SrMgZn2 [Amm2] | HSE06 hybrid DFT | mean atomic volume 25.5 Å³ per atom
Ti2Pt3 [C2/m] | MACE-MPA-0 (machine-learned potential) | mean atomic volume 15.6 Å³ per atom
hexagonal Gd2O2S [P-3m1] | HSE06 hybrid DFT | mean atomic volume 17.2 Å³ per atom [measured: volume 17.12 Å³/atom (diffraction)]
Mg3Nb2O8 [C2/m], -3% uniaxial strain along [001] | MACE-MPA-0 (machine-learned potential) | mean atomic volume 12.2 Å³ per atom
AgHS [Aem2], (100)-plane biaxial strain: -1.5% | r²SCAN+D3(BJ) (remark: doubtful: it relaxed to a cell whose proportions differ from the given one's by over 8%) | mean atomic volume 18.2 Å³ per atom
delafossite CuAlO2 [R-3m] | rigid-ion Morse (force field) | mean atomic volume 9.8 Å³ per atom [measured: volume 10.04 Å³/atom (diffraction)]
Cu2ZnSnSe3S [Cm] | BEEF-vdW | mean atomic volume 23.6 Å³ per atom
NiAlP [F-43m] | r2SCAN meta-GGA | mean atomic volume 13.3 Å³ per atom
SnGe7C4 [P3m1] | PET-MAD-S 1.6 (machine-learned potential) | mean atomic volume 15.9 Å³ per atom
A15 Nb3Sn [Pm-3n], ε_[111] = -1%, uniaxial | HSE06 hybrid DFT | mean atomic volume 18.5 Å³ per atom [measured: unstrained Nb3Sn (Pm-3n): volume 18.42 Å³/atom (diffraction)]
VRh [P2/m], (001)-plane biaxial strain: -1% | r2SCAN meta-GGA | mean atomic volume 13.2 Å³ per atom [measured: unstrained VRh (P4/mmm): volume 13.58 Å³/atom (diffraction)]
infinite-layer SrCuO2 [P4/mmm], -1.6% biaxial strain in the (001) plane | HSE06 hybrid DFT | mean atomic volume 12.9 Å³ per atom